Calculated properties

DFT-r2SCAN predicts that SnNa2TeO6 (R3) (under uniaxial strain of -2% in the [0001] direction) has a static dielectric constant of 7.3.
DFT-PBEsol gives TiBaO3 (R-3) a static dielectric constant of 17.5. In experiments on TiBaO3 (perovskite), the static permittivity is 1700 (ceramic, 298 K, at 2200 Hz).
DFT-r2SCAN gives GaS (Pnnm) (under uniaxial strain of +1% in the [100] direction) a static dielectric constant of 10.2. In experiments on unstrained GaS (P63/mmc), the static permittivity is 8.63 (average over crystal directions).
DFT-r2SCAN gives SiO2 (Ibam) (under uniaxial strain of -1.2% in the [100] direction) a static dielectric constant of 4.4. When unstrained SiO2 (amorphous, vitreous silica) is measured, the static permittivity is 4.
DFT-r2SCAN predicts that Zn2SrF6 (P-31m) (under uniaxial strain of +2% in the [1-100] direction) has a static dielectric constant of 7.5.
DFT-PBEsol predicts that MgLiKS2 (I-4m2) has a static dielectric constant of 11.1.
DFT-PBEsol predicts that KGeP (P3m1) (remark: doubtful: two programs disagree under PBEsol) has a static dielectric constant of 12.6.
DFT-r2SCAN gives NbGaO4 (F-43m) a static dielectric constant of 4.1.
DFT-r2SCAN predicts that α-Al4SiC4 (uniaxial strain ∥ [11-20]: +2.25%, transverse dimensions constant) has a static dielectric constant of 15.1.
DFT-PBEsol gives In2Rb2SiGe3O12 (P1) a static dielectric constant of 8.7.
DFT-PBEsol predicts that Cu2AlBSe4 (I-4) has a static dielectric constant of 10.7.
DFT-r2SCAN predicts that Ag2AsPN4 (I-4) has a static dielectric constant of 11.6.
DFT-PBEsol predicts that IrKS2 (P-3m1) has a static dielectric constant of 10.7.
DFT-PBEsol predicts that PbZr2HfO8 (I-42m) (at a pressure of 7.5 GPa) has a static dielectric constant of 45.1.
DFT-PBEsol gives InAl4As3P2 (Imm2) (remark: doubtful) a static dielectric constant of 12.1.
DFT-r2SCAN gives Ca5As7P (Cm) (remark: doubtful) a static dielectric constant of 16.8.
r2SCAN+D4 predicts that delafossite AlAgO2 (R-3m) (+1.6% (10-10) biaxial strain) has a static dielectric constant of 10.2.
DFT-r2SCAN predicts that LuSr2PO6 (Fm-3m) (initial space group R-3) has a static dielectric constant of 19.0.
DFT-PBEsol predicts that PbMg2GeP2As2 (C2) (remark: doubtful) has a static dielectric constant of 16.5.
DFT-PBEsol predicts that Sr3BaI4Br4 (Pm) has a static dielectric constant of 10.9.
DFT-r2SCAN predicts that Y2Ag2Se3S (Cm) (at 2 GPa) has a static dielectric constant of 13.1.
r2SCAN+D3(BJ)-ATM gives ZnSr2O2ClBr (I4mm) a static dielectric constant of 10.5.
DFT-PBEsol predicts that Cu2SOH2 (Pmn21) (remark: doubtful) has a static dielectric constant of 6.8.
SOGGA predicts that Ba3SrO4 (Cmmm) has a static dielectric constant of 112.7.